Calculated properties

According to GGA-PBEsol, dilithium cyanamide [I4/mmm, #139] (+5.4% shear strain between [100] and [001]) (remark: doubtful) has a κ<sub>L</sub> along the c axis at room temperature of 13.57 W/m·K. At the PBEsol+D3 level, half-Heusler LiCdAs [F-43m] shows a formation energy per atom of -0.5 eV atom⁻¹. According to r2SCAN+rVV10, As2 Ga1 In2 Sb1 [I-4m2, #119] has a calculated band-gap energy of 0.0 eV. At the DFT-LDA level, YNiSb [F-43m] shows a calculated band-gap energy of 0.3 eV. At the r²SCAN level, molybdenum shows a DOS within ~0.2 eV of E<sub>F</sub> of 0.564 states/eV per atom and an average Fermi velocity of 8.429 10⁵ m/s. At the revPBE level, ordered Ga<sub>0.5</sub>Al<sub>0.5</sub>As [R-3m, #166] shows a calculated band-gap energy of 0.0 eV. At the PET-OMAD-S (machine-learned potential) level, LaMg2 [Fd-3m] shows a lowest optical phonon frequency at Γ (imaginary shown as negative) of 41.81 cm⁻¹. At the optB88-vdW level, GaAl2P3 [I-4m2] shows a calculated E<sub>g</sub>^dir of 1.899 eV. At the r²SCAN level, B1 tantalum(IV) carbide shows an atomic volume of 11 Å³/atom. When it is measured, the volume is 11.04 Å³/atom (diffraction). According to GGA-PBEsol, alpha-copper(I) gallium oxide (at 2.5 GPa) (remark: without LO-TO splitting) has a maximum zone-center phonon frequency (no LO-TO splitting) of 718 cm⁻¹. Measurements on CuGaO2 (rhombohedral delafossite, R-3m) at ambient pressure find a highest zone-centre phonon of 729 cm⁻¹ (Raman spectroscopy). At the PET-OMAD-S (machine-learned potential) level, tetragonal yttrium(III) phosphate shows an elastic stiffness coefficient c<sub>44</sub> of 72.07 GPa, a polycrystalline Poisson's ratio ν (Hill average) of 0.301, a longitudinal sound speed in the polycrystalline material of 7.327 km/s, a transverse sound velocity v<sub>t</sub> of the polycrystalline aggregate of 3.906 km/s and a Θ<sub>D</sub> (elastic) of 569.3 K. At the r²SCAN level, elpasolite caesium silver antimony chloride (at 4 GPa) shows an electron band mass of 0.36 m0. At the r²SCAN level, Hf1 Zn2 [Fd-3m, #227] (on the lattice of HfW2) shows a DOS within ~0.2 eV of E<sub>F</sub> of 1.080 states/eV per atom. According to r²SCAN, C1 Hf1 N1 Zr1 [P3m1, #156] has a bulk modulus B<sub>0</sub> of 245 GPa. According to PW91, antifluorite Li2Se [Fm-3m] has an electron band mass of 0.38 m0. According to AM05, Ag1 Sc1 Se2 [P-3m1, #164] (+0.75% biaxial strain in the (0001) plane) has a m<sub>h</sub>* (harmonic average over directions) of 0.242 m0, an elastic strain energy of 0.866 meV/atom and a mean in-plane stress (negative in compression) of 0.855 GPa. At the revPBE level, AgCNi3 [Pm-3m] shows an atomic volume of 12 Å³/atom. At the GGA-PBEsol level, Ge3 Ti1 [I4/mmm, #139] shows an ab-plane ρ × λ of 9.088 10⁻¹⁶ Ω m² and a ρλ product along [001] of 9.354 10⁻¹⁶ Ω m². At the GGA-PBEsol level, In1 N2 Y1 [P3m1, #156] shows a bulk modulus B<sub>0</sub> of 113 GPa. According to DFT-LDA, Pb2 S1 Sn1 Te2 [P-3m1, #164] (remark: without LO-TO splitting) has a maximum zone-center phonon frequency (no LO-TO splitting) of 184 cm⁻¹. At the GGA-PBEsol level, Ir3 Rh1 [P-6m2, #187] shows a ρ<sub>calc</sub> of 20.19 g/cm³, a mean nearest-neighbor separation of 2.694 Å, an a-axis lattice constant of 2.711 Å, a cell length c of 8.780 Å and an average of the 12 shortest interatomic distances from the Ir site of 2.704 Å. According to r²SCAN, vacancy-ordered double perovskite rubidium hexachlorotitanate(IV) has a ρ<sub>calc</sub> of 2.884 g/cm³, a mean nearest-neighbor separation of 2.614 Å, an a-axis lattice constant of 9.979 Å and an average of the 6 shortest interatomic distances from the Ti site of 2.352 Å. In experiments on it, the density is 2.92 g/cm³ (298 K) and a = 9.94 Å (K2PtCl6 type (J1_1)). According to GGA-PBEsol, Al2 Bi1 N4 Sc1 [R-3m, #166] (on the lattice of YScAl2N4) (remark: doubtful: the gap is so narrow that the bands may be crossed or inverted) has a calculated band-gap energy of 0.0 eV. According to r²SCAN, wurtzite cadmium(II) selenide [P6<sub>3</sub>mc, #186] has an a-axis lattice constant of 4.343 Å, a cell length c of 7.084 Å, a ρ<sub>calc</sub> of 5.492 g/cm³, a mean nearest-neighbor separation of 2.657 Å and a minimum distance from Cd to any other atom of 2.657 Å. When CdSe (P63mc) is measured, a = 4.309, c = 7.021 Å (hexagonal) and the density is 5.6738 g/cm³ (wurtzite, 298 K, X-ray density).